DFT results

[rev-vdW-DF2] trigonal ZrSn2S6 in P-31m, trigonal (remark: without LO-TO splitting): highest-frequency Γ mode without LO–TO splitting = 318 cm-1
[vdW-DF2] C28H14Cl2N4 in P-1 (remark: without LO-TO splitting): highest-frequency Γ mode without LO–TO splitting = 3153 cm-1
[r2SCAN] rhombohedral CaCdPH in R-3m, rhombohedral (remark: without LO-TO splitting): highest-frequency Γ mode without LO–TO splitting = 1190 cm-1
[PET-OMat-S (machine-learned potential)] rhombohedral Mg2PbHg4Se7 in R3m, rhombohedral (remark: without LO-TO splitting): highest-frequency Γ mode without LO–TO splitting = 271 cm-1
[PBEsol] monoclinic Cu8InSn2 in C2/m, monoclinic (remark: without LO-TO splitting): highest-frequency Γ mode without LO–TO splitting = 200 cm-1
[PET-OMat-S (machine-learned potential)] tetragonal PdTa2O6 in P42/mnm, tetragonal (remark: without LO-TO splitting): highest-frequency Γ mode without LO–TO splitting = 845 cm-1
[GFN1-xTB (tight binding)] orthorhombic NbMoSe4 in Cmm2, orthorhombic (remark: doubtful: it relaxed to a cell whose proportions differ from the given one's by over 8%; without LO-TO splitting): highest-frequency Γ mode without LO–TO splitting = 278 cm-1
[PET-OMat-S (machine-learned potential)] Hf2Mo3N4 in P-3m1 (remark: without LO-TO splitting): highest-frequency Γ mode without LO–TO splitting = 540 cm-1
[rVV10] C28H22O2S4 in P21/c, at 1 GPa (remark: without LO-TO splitting): highest-frequency Γ mode without LO–TO splitting = 3169 cm-1
[PET-OMat-S (machine-learned potential)] NiAu2AgIn2 in R3m (remark: without LO-TO splitting): highest-frequency Γ mode without LO–TO splitting = 169 cm-1
[MACE-MPA-0 (machine-learned potential)] rhombohedral Ir3Si4 in R-3m, rhombohedral (remark: without LO-TO splitting): highest-frequency Γ mode without LO–TO splitting = 378 cm-1
[r2SCAN+rVV10] tetragonal ZnCoSe2 in P-4m2, tetragonal (remark: not the ground state; without LO-TO splitting): highest-frequency Γ mode without LO–TO splitting = 250 cm-1
[HSE06] orthorhombic IrPt2Cu3 in Pmmm, orthorhombic (remark: without LO-TO splitting): highest-frequency Γ mode without LO–TO splitting = 211 cm-1
[PBEsol] orthorhombic Ta4Mo3Ir in Pmmm, orthorhombic (remark: without LO-TO splitting): highest-frequency Γ mode without LO–TO splitting = 247 cm-1
[PET-MAD-S 1.6+D3(BJ) (machine-learned potential)] rhombohedral H4PbAsCl3 in R3, rhombohedral (remark: without LO-TO splitting): highest-frequency Γ mode without LO–TO splitting = 2440 cm-1
[SevenNet-0 (machine-learned potential)] orthorhombic MnRhNiGa in Pmmm, orthorhombic (remark: without LO-TO splitting): highest-frequency Γ mode without LO–TO splitting = 217 cm-1
[LDA] Rb2PdO2 in Immm (remark: without LO-TO splitting): highest-frequency Γ mode without LO–TO splitting = 525 cm-1
[PBEsol+U] LiScO2 in R-3m (remark: without LO-TO splitting): highest-frequency Γ mode without LO–TO splitting = 800 cm-1
[MACE-MPA-0 (machine-learned potential)] monoclinic Bi2RuFeO6 in Cm, monoclinic (remark: without LO-TO splitting): highest-frequency Γ mode without LO–TO splitting = 549 cm-1
[PET-OMat-S+D3(BJ) (machine-learned potential)] orthorhombic CS2 (carbon disulfide) in Pnma, orthorhombic (remark: without LO-TO splitting): highest-frequency Γ mode without LO–TO splitting = 1547 cm-1 [experiment: CS2 (Cmce): highest zone-centre phonon = 1530 cm⁻¹ (ATR infrared)]
[PBEsol] Ca2MgCo2 in Immm (remark: without LO-TO splitting): highest-frequency Γ mode without LO–TO splitting = 297 cm-1
[HISS] tetragonal TiNb2In in P42/mmc, tetragonal (remark: without LO-TO splitting): highest-frequency Γ mode without LO–TO splitting = 313 cm-1
[r2SCAN] tetragonal TiCo2Sn in P4/mmm, tetragonal, +1% (001) biaxial strain (remark: without LO-TO splitting): highest-frequency Γ mode without LO–TO splitting = 311 cm-1
[PET-OMat-S (machine-learned potential)] CeRu2Sb2 in I4/mmm (remark: without LO-TO splitting): highest-frequency Γ mode without LO–TO splitting = 248 cm-1